HgSiSe₃ (space group C222₁)
functional: r2SCAN+rVV10
theoretical bandgap: 1.56 eV

K6Li8Sb3 (space group P-3m1)
functional: r²SCAN
theoretical bandgap: 0.00 eV

NiAs-type TiSb, spin-paired calculation
functional: r²SCAN
theoretical bandgap: 0.00 eV

NaAgSc₂O₄ (space group P-3m1)
functional: HSE
theoretical bandgap: 4.21 eV

rhombohedral Sb₂Te₃ (space group R-3m)
functional: HSE
theoretical bandgap: 0.48 eV
observed: band gap 0.3 eV (tetradymite, 298 K)

Zn(IO3)Cl (space group R3)
functional: HSE
theoretical bandgap: 5.58 eV

Li₃TaSe₄ (space group P-43m)
functional: HSE
theoretical bandgap: 3.47 eV

Rb₂TlIBr₂ (space group P-3m1)
functional: HSE
theoretical bandgap: 3.97 eV

CsCaCl₃ (space group I4/mcm)
functional: r2SCAN+rVV10
theoretical bandgap: 6.12 eV

LiPb₂NdS₄ (space group Cmmm)
functional: HSE
remark: 4f levels left out
theoretical bandgap: 1.28 eV

Na₂Pd₃Ge₅ (space group Ibam)
functional: r²SCAN
theoretical bandgap: 0.00 eV

BaPbGa₄O₈ (space group Imm2)
functional: HSE
theoretical bandgap: 4.77 eV

TlIF4 (space group Immm)
functional: HSE
theoretical bandgap: 3.68 eV

Na₂CdGeO₄ (space group Pc)
functional: HSE
theoretical bandgap: 3.88 eV

La₄O₄Se₃ (space group Amm2)
functional: HSE
theoretical bandgap: 2.23 eV
observed: optical gap 1.9 eV (roughly, at an unstated temperature, by diffuse reflectance)

α-Li₂O
functional: PBE0
theoretical bandgap: 7.39 eV
observed: band gap 8.0 eV

Bi₂TaO₅F (space group Pca2₁)
functional: HSE
theoretical bandgap: 3.96 eV

AuTe₂Cl (space group Cmcm)
functional: HSE
theoretical bandgap: 0.26 eV

α-PbSnF₄ (space group P4/nmm)
functional: r²SCAN
theoretical bandgap: 3.82 eV
observed: PbSnF4 (fluorite, Fm-3m): band gap 3.5 eV (quenched to room temperature)

HgPSe₂S (space group P-1)
functional: HSE
theoretical bandgap: 1.78 eV

K2TlAsS3 (space group P213)
functional: G0W0 with spin-orbit coupling
theoretical bandgap: 3.65 eV

RbKTe₂ (space group Pmc2₁)
functional: HSE
theoretical bandgap: 1.57 eV

InTe (space group P6₃/mmc)
functional: HSE
theoretical bandgap: 1.26 eV
observed: InTe (P63/mmc): band gap 2.1 eV (film, 1 layer, scanning tunnelling spectroscopy)

NaAgBr₂ (space group P4/mmm)
functional: r2SCAN+rVV10
theoretical bandgap: 1.57 eV

Zr3Zn (space group P4/mmm), no spin
functional: r²SCAN
theoretical bandgap: 0.00 eV

SrInGe (space group Pnma)
functional: r2SCAN+rVV10
theoretical bandgap: 0.00 eV

Rb₂BaBeI₆ (space group Cmc2₁)
functional: HSE
theoretical bandgap: 4.71 eV

LaIrSbO (space group P4/nmm)
functional: r²SCAN
theoretical bandgap: 0.00 eV

Sr2Sn (space group Pnma)
functional: HSE
theoretical bandgap: 0.53 eV

SrCdZnO₃ (space group Cc)
functional: DD-r2SCANH with spin-orbit coupling
theoretical bandgap: 3.64 eV

Na₂SrSe₂ (space group P-3m1)
functional: HSE
theoretical bandgap: 3.39 eV

rhombohedral BiAlO₃ (space group R3c)
functional: HSE
theoretical bandgap: 4.14 eV